Simulation summary

paraelectric LiTaO₃, +1% strain applied along the [0001] axis
functional: DFT (PBEsol)
lattice parameter along the a axis: 5.169 Å
c lattice constant: 13.80 Å
density: 7.361 g/cc
⟨d_NN⟩: 1.968 Å
shortest Ta nearest-neighbour distance: 1.983 Å
distance from tantalum to the furthest atom in its first coordination sphere: 1.983 Å
observed: unstrained LiTaO3 (R3c): density 7.45 g/cm³ (single crystal, trigonal 3m); unstrained LiTaO3 (trigonal, R-3c): a = 5.22, c = 13.763 Å

perovskite KMgF₃
functional: HSE06@PBE
calculated minimum direct band gap: 9.857 eV

tetragonal Zn₄GeSiO₈ (space group I4̄)
functional: DFT (r2SCAN)
average volume per atom: 12 Å3/atom

orthorhombic Gd-Ga compound GdGa (space group Cmcm)
functional: DFT (PBEsol)
N(E) within ~0.2 eV of E_F: 0.837 states/eV per atom
average Fermi velocity: 2.895 10⁵ m/s
near-E_F spin polarization: -3.11 %
highest spin magnetic moment among all atomic sites: 6.924 Bohr magnetons
observed: ordered moment 6.7 μB (for Gd, 3.6 K, neutron powder diffraction)

orthorhombic GaBO₂S (space group Ima2), applied [010]–[001] shear of +1.2%
functional: AM05
remark: doubtful
hole conductivity effective mass (directional harmonic mean): 3.233 m_e

cubic Rh-Cu compound RhCu (space group Pm3̄m), at 12 GPa
functional: DFT (PBE)
N(E) within ~0.2 eV of E_F: 1.965 states/eV per atom
average Fermi velocity: 2.714 10⁵ m/s
H − H(Cmmm): -4.190 meV per atom

orthorhombic tantalum niobium nitride TaNbN₂ (space group Pmm2), Pmm2 configuration, 17% heteroatomic pairs
functional: DFT (r2SCAN)
N(E) within ~0.4 eV of E_F: 0.064 states/eV per atom

BC8 Ge, at 2.5 GPa
functional: Tersoff (force field)
average volume per atom: 20 Å3/atom
observed: Ge (Fd-3m) at ambient pressure: volume 22.63 Å³/atom (298 K, diffraction)

rock-salt SrSe, at 1 GPa
functional: optB88-vdW
calculated band-gap energy: 2.5 eV
observed: SrSe (NaCl type, Fm-3m) at ambient pressure: band gap 3.81 eV (single crystal, 2 K, indirect, X conduction band to Γ valence band)

tetragonal ZrGeO₄ (space group P4̄2₁m)
functional: DFT (PBEsol)
hole conductivity effective mass (directional harmonic mean): 1.944 m_e
Voigt–Reuss–Hill shear modulus: 107.1 GPa
polycrystalline Young's modulus (Hill): 275.0 GPa
C11: 270.2 GPa
C12: 170.1 GPa

orthorhombic zirconium sulfide ZrS₂ (space group Pca2₁), +1.5% strain applied along the [100] axis
functional: GFN1-xTB (tight binding)
remark: doubtful
effective mass of electrons: 2.84 m_e

cubic Li-Au-Cu-Al compound LiAuCuAl (space group F4̄3m)
functional: DFT (PBEsol)
lattice parameter along the a axis: 6.020 Å
density: 8.966 g/cc
⟨d_NN⟩: 2.607 Å

cubic Ag₂SiF₆ (space group Fm3̄m)
functional: DFT (PBEsol)
remark: doubtful
hole conductivity effective mass (directional harmonic mean): 3.490 m_e

orthorhombic Ba-Ca-Mg-Zn compound BaCaMg₂Zn₂ (space group Amm2), +2% equibiaxial strain in (100), other strain components zero
functional: MACE-MPA-0 (machine-learned potential)
strain energy E_s: 3.946 meV per atom
mean in-plane normal stress in the tension-positive convention: 1.142 GPa

tetragonal Ru-Cu compound RuCu₂ (space group I4/mmm), lattice fixed to that of CoCu₂
functional: DFT (LDA)
N(E) within ~0.2 eV of E_F: 0.731 states/eV per atom
average Fermi velocity: 4.659 10⁵ m/s

monoclinic scandium indium aluminum nitride Sc₂InAlN₄ (space group P2/m)
functional: GW (G0W0@PBE)
calculated band-gap energy: 2.5 eV